PBEsol run on Sr2Ca2Sn3PbTe8 (C2/m, monoclinic) finished: atomic volume = 33.0 Å3/atom
mBEEF run on CaInN (P4/nmm, tetragonal), neutral point defect V_Ca, 24 atoms per supercell, pure elements as reference (remark: doubtful: it includes the strain energy of another functional's geometry) finished: E_form = 5.16 eV
HSE06 run on Au4InGa2, (10-11) film, about 11 Å thick (on the ordered crystal's own axes) finished: DOS near EF (about ±0.2 eV) = 0.266 states/eV per atom
r2SCAN run on MgLaPdAg(11-20) surface (R3m, rhombohedral), t_film = 9.3 Å finished: average nearest-neighbor distance = 2.783 Å, vertical distance between the film's topmost and bottommost nuclei = 7.074 Å, shortest nearest-neighbor distance = 2.592 Å
r²SCAN+rVV10 run on MnAl(110) surface (Pm-3m, cubic), t_film = 18.5 Å finished: total magnetic moment per atom = 1.66 Bohr magnetons per atom
OFR2 run on HfRh2Al5 (I4/mmm, tetragonal), neutral point defect Hf_Al (13-fold site), cell size N_atoms = 40 finished: DOS near EF (about ±0.4 eV) = 0.387 states/eV per atom
PBEsol run on Sc6IrAg5(010) surface (Cmmm, orthorhombic), t_film = 14.3 Å finished: E_vac − EF = 3.72 eV
MACE-MPA-0 (machine-learned potential) run on Ir8In (I4/mmm) finished: atomic volume = 14.9 Å3/atom
r2SCAN run on Ag6AsPO8 (R3) finished: enthalpy of formation = -1.01 eV atom⁻¹
PBEsol run on 4H-SiC, point defect Ag_Si (site 1 of 2), 1 out of 16 finished: max. atomic spin moment ms = 0.170 μB
PBEsol run on Pd2AgCu3, (101) film, about 8 Å thick ({310} on the underlying cubic axes), with Ni for the outermost Cu finished: average nearest-neighbor distance = 2.526 Å, thickness t measured between outermost atomic centres = 7.274 Å, nearest-neighbor distance between a substituted site and the rest of the film = 2.438 Å
HSE06 run on Nb4Pt (Fmmm), (100) surface, 5.2 Å film finished: E_vac − EF = 3.88 eV
r2SCAN run on full-Heusler Co2FeSi, point defect Pt_Co, 1 out of 16 (remark: doubtful) finished: DOS near EF (about ±0.4 eV) = 0.497 states/eV per atom
OFR2 run on Mg4GaSn(101) surface (P4/mmm, tetragonal), t_film = 15.2 Å finished: E_vac − EF = 3.65 eV
r2SCAN run on Cr8Co(100) surface (I4/mmm, tetragonal), t_film = 8.4 Å (remark: doubtful) finished: specific surface energy = 2.12 J/m²
GFN1-xTB (tight binding) run on Ti3Se2 (I4/mmm, tetragonal) finished: DOS near EF (about ±0.4 eV) = 2.822 states/eV per atom
r2SCAN run on MoMnInC (P-3m1, trigonal) finished: lattice parameter along the a axis = 3.068 Å, c = 13.48 Å
PBEsol run on LaLu2TaO7 (Cmcm, orthorhombic), point defect W_Ta, 1 out of 4 finished: total spin moment per cell = 1 μB, max. atomic spin moment ms = 0.486 μB
PBEsol run on Au12CuIn3 (P4/mmm, tetragonal), point defect Ga_In (site 1 of 2), 1 out of 6 finished: ΔE_sub = 0.23 eV
mTASK run on NiCu5Al4 (P3m1), In substituting for Al (site 2 of 4), 25% In (remark: doubtful) finished: total spin moment per cell = 0.685 μB, max. atomic spin moment ms = 0.731 μB
SevenNet-l3i5 (machine-learned potential) run on Ru3Pt2Ni(010) surface (Cm, monoclinic), t_film = 6.8 Å finished: specific surface energy = 2.19 J/m²
LDA run on MgCu2SiS4 (Pmn21), Cr substituting for Si, 1 in 4 (remark: doubtful: it includes the strain energy of another functional's geometry) finished: ΔE_sub = 1.27 eV
BLYP run on LiMnO2 (Fddd), Pb substituting for Li, 1 in 8 finished: theoretical E_LUMO − E_HOMO = 0.195 eV
HSE06 run on LuTlPo2(11-20) surface (R-3m, rhombohedral), t_film = 4.4 Å finished: ionization potential (IP) = 5.55 eV
r²SCAN+D4 run on Ba2MgSeO6(110) surface (Fm-3m, cubic), t_film = 5.6 Å finished: specific surface energy = 1.33 J/m²
EAM (force field) run on CoNiCu6 (P3m1) (remark: without LO-TO splitting) finished: highest optical phonon frequency at Γ = 279 cm^-1
LAK run on Pb4SnSe4Te(010) surface (Cm, monoclinic), t_film = 8.7 Å finished: theoretical lowest direct bandgap = 1.231 eV; vs experiment: bulk Pb4SnSe4Te (alloy, Fm-3m): band gap 0.14 eV (300 K, handbook value)
PET-OMAD-S (machine-learned potential) run on Zr2TaSi2(100) surface (P4/mbm, tetragonal), t_film = 13.7 Å finished: specific surface energy = 2.54 J/m²
PBEsol run on Mg3Y2 (P4/mmm, tetragonal), neutral point defect V_Y (8-fold site), cell size N_atoms = 40 finished: DOS near EF (about ±0.4 eV) = 0.865 states/eV per atom
r2SCAN run on Eu5Pd2(100) surface (C2/c, monoclinic), t_film = 8.2 Å (remark: doubtful: it includes the strain energy of another functional's geometry) finished: specific surface energy = 0.62 J/m²
PBEsol run on LaInAl (P-6m2, hexagonal), neutral point defect Al_La, 36 atoms per supercell, pure elements as reference (remark: doubtful: the cell's symmetry or starting geometry may have kept it from a lower structure) finished: E_form = 2.31 eV
r2SCAN run on ZrAuAl2(100) surface (Cmcm, orthorhombic), t_film = 10.2 Å finished: theoretical bandgap = 0.00 eV